DFT results

zinc-blende GaSb (F-43m) / r²SCAN / lattice parameter a 6.134 angstrom / crystal density 5.511 g/cm^3 / mean nearest-neighbour distance 2.656 angstrom / average distance d_avg from Sb to the 4 nearest atoms 2.656 angstrom; vs lab value: a = 6.094 Å (300 K), density = 5.6137 g/cm³ (single crystal, 298 K)
Pt2AgIn (P4/mmm) / v2-sregTM / density of states within about 0.4 eV of the Fermi energy 0.277 states/eV per atom
MgAsP (C222), (2+2) SL / HSE06 / crystal density 3.176 g/cm^3 / mean nearest-neighbour distance 2.381 angstrom / lattice parameter a 11.02 angstrom / lattice parameter b 11.02 angstrom / c-axis length 4.483 angstrom / average distance d_avg from As to the 4 nearest atoms 2.519 angstrom
CoPtNi (P-6m2) / EAM (force field) / volume per atom 11.8 Å3/atom
Nb3TaTiMo2 (R-3m), (2+2) SL / r²SCAN / crystal density 9.726 g/cm^3 / mean nearest-neighbour distance 2.703 angstrom / lattice parameter a 4.604 angstrom / c-axis length 39.03 angstrom / average distance d_avg from Ta to the 14 nearest atoms 3.003 angstrom / average distance d_avg from Ti to the 14 nearest atoms 2.991 angstrom
WV4Al (F-43m) / HISS+SOC / density of states within about 0.4 eV of the Fermi energy 0.792 states/eV per atom
WNi3 (P4/mmm) / MACE-MPA-0 (machine-learned potential) / C44 124.4 GPa / highest Γ-point phonon frequency of the simulation cell 239.4 cm-1 / Poisson's ratio (Hill) 0.345 / longitudinal sound velocity vl (polycrystalline) 5.154 km s⁻¹ / speed of sound (shear waves, polycrystal) 2.509 km s⁻¹ / Debye temperature from elastic wave velocities 364.5 K
ordered Sc3Hf0.5Zr0.5 (P-1), (2+2) SL / PET-OMAD-S (machine-learned potential) / bulk modulus B0 57 GPa
Cd2Ga2O5 (R3m) / GGA-PBEsol / volume per atom 12.6 Å3/atom
ordered Ta2.5Nb2.5Mn (Pmma), (2+2) SL / SevenNet-l3i5 (machine-learned potential) / volume per atom 17.2 Å3/atom
Mg4Ag6InHg (P2/m), 1 + 1 superlattice / MACE-MPA-0 (machine-learned potential) / formation energy per atom -0.17 eV atom⁻¹
Cu3Ag3Sn2 (Pmm2), (1+1) SL / r²SCAN / computed band gap 0.00 eV
D03 triiron aluminide / PET-OMat-S (machine-learned potential) / formation energy per atom -0.19 eV atom⁻¹; vs lab value: formation enthalpy = -78 kJ/mol (assessed experimental data)
Au2In2Bi (P3m1) / SevenNet-l3i5 (machine-learned potential) / volume per atom 26.2 Å3/atom
moly disulfide (R-3m) / r²SCAN-L / density of states within about 0.4 eV of the Fermi energy 0.479 states/eV per atom
Ti2Fe4AlGa (Pmma), (2+2) SL / PBEsol+DMFT / max. long-lived d moment (PM state) 0.407 Bohr magnetons / maximum equal-time d-shell moment 1.734 Bohr magnetons / mass enhancement factor 1.486